formula & symmetry & case & experimental value & method & remark & result \\
\hline
TiW & I41/amd, tetragonal & - & - & r2SCAN & - & average DOS within approximately ±0.4 eV of the Fermi level 1.338 states/eV per atom \\
ordered IrSbSe0.25S0.75 & R3, rhombohedral & - & - & HSE06 & - & effective mass of electrons 0.92 m0 \\
Sc4As3S & Cmmm & - & - & r²SCAN+D3(BJ) & - & volume per atom 19 Å3/atom \\
C16H6S6 & C2/c & at 6 GPa & - & r²SCAN+D3(BJ) & - & largest S–ligand distance in the first coordination shell 1.733 angstrom; volumetric change -18.31 % \\
ordered HfGe0.5Si0.5O4 & I-4, tetragonal & +0.5% biaxial strain in the (001) plane & - & PBEsol & - & ΔE vs. the undeformed cell 0.693 meV per atom; mean in-plane stress σ_∥ (positive = tensile) 2.533 GPa \\
Ga4Pd3Sr2Zn & P-4m2, tetragonal & on the lattice of Sr2Au3ZnGa4 & - & WC & - & average DOS within approximately ±0.2 eV of the Fermi level 0.543 states/eV per atom \\
Ba2SSe3Si & P21/m, monoclinic & - & - & SevenNet-l3i5+D3(BJ) (machine-learned potential) & - & G_VRH 10.40 GPa; Young's modulus E in the Hill approximation 28.04 GPa; Poisson's ratio (Voigt–Reuss–Hill average) 0.348; v_L (polycrystal) 3.078 km/s; transverse acoustic velocity v_T in polycrystalline form 1.487 km/s; Debye temperature from elastic constants 162.3 K \\
GaRu8 & I4/mmm, tetragonal & - & - & r²SCAN+rVV10 & - & average DOS within approximately ±0.2 eV of the Fermi level 0.766 states/eV per atom \\
Cd4Se3Te & Cm & +2.4% biaxial strain in the (100) plane & - & HSE06@PBE & - & computed E_g^dir 1.106 eV \\
GeHfO4 & Cmmm, orthorhombic & -3.6% biaxial strain in the (100) plane & unstrained GeHfO4 (I41/a): volume = 10.34 Å³/atom (diffraction) & r2SCAN & - & volume per atom 10 Å3/atom \\
Hg2PbSe4Sn & R3m, rhombohedral & - & - & PET-OMat-S (machine-learned potential) & without LO-TO splitting & top zone-centre optical mode 141 cm-1 \\
Gd2HfN2S2 & I4/mmm, tetragonal & - & - & PBEsol+SOC & - & maximum site-projected spin moment 6.718 μB; maximum on-site orbital magnetic moment (absolute value) 0.040 μB \\